Calculated properties

According to GGA-PBEsol, tetragonal RuTiBa<sub>2</sub>O<sub>6</sub> (space group P4/mmm) (under biaxial strain of -2% in the (001) plane) has a density of electronic states g(E) within roughly 0.2 eV on either side of the Fermi level of 0.354 states/eV per atom, a largest on-site spin moment of 0.002 μ_B and an average in-plane stress (σ<sub>xx</sub> + σ<sub>yy</sub>)/2 (tensile > 0) of -8.225 GPa.

At the vdW-DF level, hexagonal InV<sub>2</sub>C (space group P6<sub>3</sub>/mmc) (under biaxial strain of -3% in the (0001) plane) shows a density of electronic states g(E) within roughly 0.2 eV on either side of the Fermi level of 0.639 states/eV per atom.

According to GGA-PBEsol, tetragonal Al<sub>3</sub>Nb (space group I4/mmm) (at the lattice parameters of MoAl<sub>3</sub>) has a density of electronic states g(E) within roughly 0.2 eV on either side of the Fermi level of 0.123 states/eV per atom.

At the r²SCAN level, eta2-AlCu (space group C2/m) shows a density of electronic states g(E) within roughly 0.2 eV on either side of the Fermi level of 0.185 states/eV per atom.

According to rev-vdW-DF2, FeSe (space group P4/nmm) (remark: doubtful) has a density of electronic states g(E) within roughly 0.2 eV on either side of the Fermi level of 0.752 states/eV per atom, an average band velocity magnitude at E<sub>F</sub> of 2.487 10⁵ m/s, a directionally averaged bare plasma frequency of 2.806 eV, an ab-plane unscreened plasma frequency of 3.394 eV, a bare c-axis plasma frequency ω<sub>p</sub>,c of 0.759 eV and a mean ρ<sub>0</sub> × λ over crystal directions of 17.66 10⁻¹⁶ Ω m². As measured, FeSe (P4/nmm) has a plasma energy of 1.36 eV (roughly, in the basal plane, from two Drude terms together, at 8 and 300 K, by infrared and optical reflectance, on a film).

At the GGA-PBE level, orthorhombic Al<sub>4</sub>CuRu (space group Cmmm) (under biaxial strain of +2% in the (100) plane) shows a density of electronic states g(E) within roughly 0.2 eV on either side of the Fermi level of 0.295 states/eV per atom.

At the revPBE level, tetragonal SnCdSTe (space group P4/mmm) shows a density of electronic states g(E) within roughly 0.2 eV on either side of the Fermi level of 0.163 states/eV per atom and an average band velocity magnitude at E<sub>F</sub> of 7.480 10⁵ m/s.

According to GGA-PBEsol, orthorhombic Al<sub>5</sub>Nb<sub>3</sub> (space group Pmmm) has a density of electronic states g(E) within roughly 0.2 eV on either side of the Fermi level of 0.545 states/eV per atom.

At the GGA-PBE level, VSnSe4 (space group P3m1) (-3% biaxial strain in the (0001) plane) shows a density of electronic states g(E) within roughly 0.2 eV on either side of the Fermi level of 0.352 states/eV per atom, a spin polarization ratio near the Fermi energy of 65.17 % and a largest on-site spin moment of 1.540 μ_B.

At the LDA level, AlW2Mo3 (space group Pm) (+1% biaxial strain in the (100) plane) shows a density of electronic states g(E) within roughly 0.2 eV on either side of the Fermi level of 0.581 states/eV per atom.

At the rVV10 level, rhombohedral NiRu (space group R-3m) shows a density of electronic states g(E) within roughly 0.2 eV on either side of the Fermi level of 1.284 states/eV per atom and an average band velocity magnitude at E<sub>F</sub> of 3.771 10⁵ m/s.

According to GGA-PBE, TaReSe4 (space group P-6m2) (at 2 GPa) has a density of electronic states g(E) within roughly 0.2 eV on either side of the Fermi level of 0.760 states/eV per atom.